Simulation summary

Task: estimate the DFT-PBEsol result for a neutral sodium interstitial in AgYNa2I6 (space group R3) (supercell of 30 atoms) (remark: doubtful: the moment doesn't fit the electron count, so bands are partly filled on this k-mesh).
Answer: computed largest eigenvalue gap in the neighborhood of the Fermi level 2.671 eV and computed energy gap between occupied and unoccupied states 0.000 eV

Q: What does DFT (LDA) give for Sc4RuCu (space group P4/mmm)?
A: The mean density of states in a window of roughly ±0.4 eV centred on E_F is 1.111 states/eV per atom.

Task: estimate the DFT-PBEsol result for ErPt (space group Pnma).
Answer: mean atomic volume 21.3 A^3/atom

Task: estimate the HISS result for the (001) surface of BaCu2Se2 (space group Pnma) (10.6 Å film).
Answer: computed band gap 1.74 eV
As measured, bulk BaCu2Se2 (Pnma) has a band gap of 1.63 eV (diffuse reflectance).

Task: estimate the r2SCAN+rVV10 result for ZnNb4Ti4 (space group I4/mmm).
Answer: mean density of states in a window of roughly ±0.2 eV centred on E_F 1.198 states/eV per atom

Q: What does DFT-PBEsol give for Al4Ru5Ta (space group P4/mmm)?
A: The mean density of states in a window of roughly ±0.4 eV centred on E_F is 0.556 states/eV per atom.

Task: estimate the DFT-r2SCAN result for Al2Ti(010) surface (space group Pmmn) (5.6 Å thick film).
Answer: average nearest-neighbour interatomic distance 2.746 Å, vertical distance between the film's topmost and bottommost nuclei 3.848 Å and min. internuclear distance 2.739 Å

Task: estimate the HSEsol result for the (11-20) surface of LaCrAs2 (space group R-3m) (6.0 Å film).
Answer: workfunction 3.70 eV

Task: estimate the LDA (VWN) result for Pb5SrTe6 (space group P-31m) (remark: doubtful: it includes the strain energy of another functional's geometry).
Answer: excess enthalpy over a mechanical mixture of P63/mmc SrTe and P63/mmc PbTe 1.203 meV per atom

Task: estimate the DFT-r2SCAN result for a lithium atom occupying an indium lattice site in zincblende indium mononitride (on 1 of 27 sublattice sites) (remark: doubtful: the moment doesn't fit the electron count, so bands are partly filled on this k-mesh).
Answer: total spin moment m_s of the cell 1.875 μB and maximum local spin moment 0.291 μB

Task: estimate the DFT-PBEsol result for the (110) surface of Ti5CrRh4 (space group P4/mmm) (4.2 Å film).
Answer: average nearest-neighbour interatomic distance 2.498 Å, vertical distance between the film's topmost and bottommost nuclei 2.283 Å and min. internuclear distance 2.331 Å

Q: What does r2SCAN+D3(BJ)-ATM give for a silicon atom occupying a nitrogen lattice site (site 3 of 4) in Ga3N2P (space group Cm) (on 1 of 12 sublattice sites)?
A: The total spin moment m_s of the cell is 0.926 μB and the maximum local spin moment is 0.195 μB.

Q: What does r2SCAN+SOC give for Pd7Pt3(100) surface (space group C2/m) (13.7 Å thick film) (remark: doubtful: it includes the strain energy of another functional's geometry)?
A: The surface formation energy is 1.98 J m⁻².

Q: What does MACE-MPA-0 (machine-learned potential) give for Zn substituting for Al (site 2 of 5) in In3Al5PAs7 (space group Cm) (1 in 15)?
A: The substitution energy is 0.68 eV.

Task: estimate the DFT-HSE06 result for ZrCuNaTe3(001) surface (space group Pnma) (10.8 Å thick film).
Answer: ionization potential 4.99 eV

Task: estimate the DFT-HSE06 result for Cr2Zr3N5 (space group C2/m).
Answer: mean density of states in a window of roughly ±0.4 eV centred on E_F 0.261 states/eV per atom, spin polarization near the Fermi level 8.54 % and maximum local spin moment 2.691 μB

Q: What does DFT-r2SCAN give for a neutral copper-on-selenium antisite defect (site 1 of 3) in Cu2ThBa2Se5 (space group C2/m) (supercell of 30 atoms) (remark: doubtful)?
A: The total spin moment m_s of the cell is 0.500 μB and the maximum local spin moment is 0.032 μB.

Task: estimate the MS2 result for a sheet of BiSeBr (space group P63mc) (2 layers) (remark: doubtful).
Answer: ionization potential 6.62 eV

Q: What does DFT-PBEsol give for a tantalum atom occupying a tungsten lattice site (site 2 of 2) in NbW2TiO8 (space group Pmm2) (on 1 of 4 sublattice sites)?
A: The unit-cell parameter a is 4.040 Å, the lattice parameter b is 6.246 Å, the mean dopant–neighbour distance over the 5 closest atoms is 1.958 Å and the change in average atomic volume is 0.401 %.

Task: estimate the DFT-r2SCAN result for Ag3W5 (space group Immm).
Answer: mean atomic volume 16.2 A^3/atom

Task: estimate the HSE03 result for AlCuCo(100) surface (space group P21/m) (3.8 Å thick film).
Answer: total magnetic moment per atom 0.59 Bohr magnetons per atom

Q: What does DFT-HSE06 give for a neutral germanium vacancy in ScYGe2O7 (space group C2) (supercell of 33 atoms)?
A: The computed largest eigenvalue gap in the neighborhood of the Fermi level is 2.461 eV, the computed energy gap between occupied and unoccupied states is 2.461 eV, the total spin moment m_s of the cell is 4 μB and the maximum local spin moment is 0.900 μB.

Task: estimate the WC result for wurtzite indium monobismuthide(11-20) surface (4.7 Å thick film) (remark: doubtful: it includes the strain energy of another functional's geometry).
Answer: surface formation energy 0.29 J m⁻²

Q: What does DFT-HSE06 give for a niobium atom occupying a silicon lattice site in beta-trisilicon tetranitride (4.17% Nb substitution) (remark: doubtful: differences from other cells or methods may come from unequal k-meshes, smearings or other settings)?
A: The maximum local spin moment is 0.469 μB.